1. ZnSeO3 (space group Pbca, #61): r2SCAN+rVV10 volume 13 Å³ per atom; vs experiment: volume 13.40 Å³/atom (diffraction)
2. alpha-GaN, on the r2SCAN structure: G0W0 from HSE06 calculated least direct gap 3.82 eV; vs experiment: band gap 3.4 eV (hexagonal)